Simulation summary

ordered In0.5Al0.5N (P3m1), (11-20) surface plane, 6.7 Å film; revPBE+D3(BJ); E_vac − E_VBM: 5.37 eV
ordered Ge0.5Si0.5O2 (Pc), (010) surface plane, 15.3 Å film; PBE0@PBE; E_vac − E_VBM: 8.43 eV
Hf3SnSe2S6 (C2/m), nanosheet, 1 layer; DFT (PBE); E_vac − E_VBM: 6.33 eV
Pb2SnSeTe2 (P-3m1), (10-10) surface, 11.8 Å film; r2SCAN+rVV10; E_vac − E_VBM: 4.57 eV
ordered Hg0.5Zn0.5S0.5Se0.5 (P3m1), (11-20) surface plane, 4.0 Å film; DFT (PBEsol); E_vac − E_VBM: 5.76 eV
WMoO6 (Pmn21), sheet, 2 layers; r2SCAN+rVV10; E_vac − E_VBM: 9.17 eV
CsPbBr3 (I4/mcm), (100) surface, 8.3 Å film; DFT (LDA); E_vac − E_VBM: 6.50 eV [lab value: CsPbBr3 (orthorhombic perovskite, Pnma): ionisation energy 6.53 eV (film, UPS with fitted band onset)]
ZnPS3 (C2/m), nanosheet, 1 layer; PBE+D3(BJ); E_vac − E_VBM: 6.01 eV